Simulation summary

[r2SCAN+rVV10] BaCeN₂ (space group P6₃/mmc): shear modulus = 46 GPa, Young's modulus = 122 GPa
[r2SCAN+U] spinel FeV₂O₄: shear modulus = 57 GPa, Young's modulus = 155 GPa
[r²SCAN] Pr₂C₂H (space group C2/m): shear modulus = 25 GPa, Young's modulus = 66 GPa
[r²SCAN] RbCa₂Nb₃O₁₀ (rubidium calcium niobate) (space group P4/mmm): shear modulus = 34 GPa, Young's modulus = 92 GPa
[r²SCAN] fcc Fe₂₃B₆: shear modulus = 91 GPa, Young's modulus = 235 GPa
[r²SCAN] CuSbAs₂ (space group I4̄2d): shear modulus = 31 GPa, Young's modulus = 81 GPa
[r²SCAN] KRuF₆ (potassium hexafluororuthenate(V)) (space group R3̄m): shear modulus = 10 GPa, Young's modulus = 26 GPa
[r²SCAN] Li₃MnO₃ (space group P4₂/mnm): shear modulus = 39 GPa, Young's modulus = 101 GPa
[r²SCAN] B2 RuGa (space group Pm3̄m): shear modulus = 103 GPa, Young's modulus = 269 GPa
[r²SCAN] HfGeTe₃ (space group Pnma): shear modulus = 10 GPa, Young's modulus = 25 GPa
[r2SCAN+rVV10] ordered In₀.₂Al₀.₈As (space group Imm2): shear modulus = 41 GPa, Young's modulus = 104 GPa
[r2SCAN+rVV10] Mg₃BiSb (space group P3m1): shear modulus = 19 GPa, Young's modulus = 51 GPa
[r²SCAN] CaAl₂Ge₂O₈ (space group P3̄): shear modulus = 42 GPa, Young's modulus = 111 GPa
[r²SCAN] YIrAl (space group P6̄2m): shear modulus = 38 GPa, Young's modulus = 104 GPa
[r2SCAN+rVV10] ZrGeTe4 (space group Cmc21): shear modulus = 20 GPa, Young's modulus = 49 GPa
[r²SCAN] MgFe₄ (space group I4/m): shear modulus = 54 GPa, Young's modulus = 140 GPa
[GGA-PBEsol] Ag₆Zn₇ (space group I4/mmm): shear modulus = 26 GPa, Young's modulus = 73 GPa
[r2SCAN+rVV10] ScNbTc (space group P4/nmm): shear modulus = 70 GPa, Young's modulus = 176 GPa
[r2SCAN+rVV10] BaMg2Se3 (space group Cmcm): shear modulus = 24 GPa, Young's modulus = 62 GPa
[r2SCAN+U] Na₄Ni₃Sb₂O₁₀ (space group C2/m): shear modulus = 63 GPa, Young's modulus = 156 GPa
[r²SCAN] Al₃S₄ (space group Fd3̄m): shear modulus = 27 GPa, Young's modulus = 74 GPa
[r2SCAN+U] Pt4V2O9 (space group C2/c): shear modulus = 40 GPa, Young's modulus = 107 GPa
[r²SCAN] Rh4Pd2In2C (space group P4/mmm): shear modulus = 71 GPa, Young's modulus = 189 GPa
[r²SCAN] Ti₃AlC (space group P4/mbm): shear modulus = 105 GPa, Young's modulus = 260 GPa [experimental value: Ti3AlC (Pm-3m): shear modulus 83.4 GPa (powder), Young's modulus 208.9 GPa (powder)]
[r2SCAN+U] Mn₅OF₁₁ (space group P1): shear modulus = 22 GPa, Young's modulus = 54 GPa
[r²SCAN] CsNdZnTe3 (space group Cmcm): shear modulus = 10 GPa, Young's modulus = 25 GPa
[r²SCAN] Ag₂CrF₈ (space group P1̄): shear modulus = 19 GPa, Young's modulus = 51 GPa
[r2SCAN+rVV10] LaGaSe₂ (space group Pm): shear modulus = 40 GPa, Young's modulus = 100 GPa
[r²SCAN] Sc₃RhO (space group Cmcm): shear modulus = 44 GPa, Young's modulus = 119 GPa
[r2SCAN+rVV10] Ca2Ge3O8 (space group C2/m): shear modulus = 64 GPa, Young's modulus = 169 GPa
[r2SCAN+rVV10] ThOTe (space group P4/nmm): shear modulus = 55 GPa, Young's modulus = 135 GPa
[r²SCAN] Zr₂SiSb₃ (space group P2₁/m): shear modulus = 66 GPa, Young's modulus = 160 GPa